Simulation summary

Crystal  Space group  Case  Theory  Work function Φ [eV]  experimental value
Mg$_2$SnSiN$_4$  I$\bar{4}$  (100) surface, 7.1 Å thick layer  PBE+D3  5.12  -
V$_3$B$_4$  Immm  (100) surface, 7.4 Å thick layer  DFT-r2SCAN  4.59  -
MoP  P6$_3$/mmc  (10$\bar{1}$0) surface, 14.0 Å thick layer  DFT-r2SCAN  4.85  -
PtSb$_2$  P$\bar{3}$m1  (11$\bar{2}$0) surface, 9.8 Å thick layer  DFT-PBEsol  4.58  -
Fe4CoNi2  R-3m  (0001) surface, 17.2 Å film  DFT-PBE  3.91  -
Cu$_3$Al$_4$  C2/m  (100) surface, 17.4 Å thick layer  DFT-PBE  4.28  -
TiVW2N2  Imm2  (100) surface, 4.2 Å film  DFT-PBE  3.75  -
TaW  Cmmm  (010) surface, 9.2 Å thick layer  DFT-PBE  4.75  -
1T-TaS$_2$  -  sheet, 4 layers thick  DFT (LDA)  5.35  TaS2 (P-3m1): work function = 5.2 eV
Hf$_2$PbSi  Pmn2$_1$  (100) surface, 4.0 Å thick layer  DFT-PBE  4.26  -
InBi  -  (100) film, thickness ≈ 12 Å  rSCAN  4.23  -
W$_2$MoSi$_6$  C2/m  (100) surface, 15.6 Å thick layer  DFT (LDA)  4.63  -
LaRhGe3  I4mm  (100) surface, 6.6 Å film  DFT-r2SCAN  3.97  -
NiAs-type TiS  -  (10$\bar{1}$0) surface, 8.3 Å thick layer  DFT-PBE  3.81  -
MoVS$_4$  Pmmn  sheet, 2 layers thick  DFT (LDA)  6.23  -
TiSe  Pnma  (100) surface, 12.8 Å thick layer  RPBE  4.57  -